Simulation summary

LDA run on Mg₅ZnO₆ [P2/m, no. 10], -3.6% strain along the [001] axis, no transverse cell relaxation finished: calculated direct gap Eg,dir = 3.861 eV
PBEsol run on ferroelectric LiTaO3 [R3c], -1.2% biaxial strain in the (11-20) plane finished: calculated direct gap Eg,dir = 3.916 eV; vs experimental value: unstrained LiTaO3 (R3c): smallest direct gap = 4.9 eV (298 K)
TPSS run on Mn₂SeTe [P6̄m2, no. 187], biaxially strained by +2.4% in the (0001) plane finished: calculated direct gap Eg,dir = 0.580 eV; vs experimental value: Mn2SeTe (alloy, P63mc): band gap = 2.7 eV (film, UV-visible optical transmission)
PBE0 run on rock-salt CaS [Fm-3m], -1.5% biaxial strain in the (001) plane finished: calculated direct gap Eg,dir = 4.981 eV; vs experimental value: unstrained CaS (Fm-3m): smallest direct gap = 5.3 eV
PBEsol+SOC run on NaCs₃H₄ [Pmmm, no. 47] finished: calculated direct gap Eg,dir = 1.494 eV
GLLB-SC run on MgZnHf2O6 [R3], -2.4% biaxial strain in the (0001) plane, other dimensions held finished: calculated direct gap Eg,dir = 7.753 eV
GLLB-SC run on SnCN2H5Br3 [Amm2] finished: calculated direct gap Eg,dir = 1.695 eV
LDA run on wurtzite GaP, biaxially strained by -1% in the (101̄0) plane finished: calculated direct gap Eg,dir = 1.168 eV; vs experimental value: GaP (wurtzite, P63mc): band gap = 2.13 eV (nanostructure, 4 K)